- Pt3TiSSe7 (P3m1), (11-20)-plane biaxial strain: -1.2%: PBE+D3(BJ) V/N 19.8 Å³ per atom
- MoW (Cmmm), ε_[001] = +1.5%, uniaxial: MACE-MPA-0 (machine-learned potential) V/N 15.9 Å³ per atom
- ZrCuCaO4 (I4mm): PBEsol V/N 11.5 Å³ per atom
- SnMn3 (I4/mmm): CHGNet 0.3.0 (machine-learned potential) V/N 15.1 Å³ per atom; vs lab value: SnMn3 (P63/mmc): volume 15.77 Å³/atom (diffraction)
- tin monocarbide (P63mc), external pressure of 4 GPa: PBEsol V/N 15.5 Å³ per atom
- PbGaPt6 (P4/mmm), (100)-plane biaxial strain: +1%: PBE V/N 16.6 Å³ per atom
- Pb2SeTe (P3m1): PBEsol V/N 38.6 Å³ per atom
- platinum dialuminide (I4/mcm): PET-OMat-S (machine-learned potential) V/N 16.4 Å³ per atom; vs lab value: PtAl2 (Fm-3m): volume 17.20 Å³/atom (diffraction)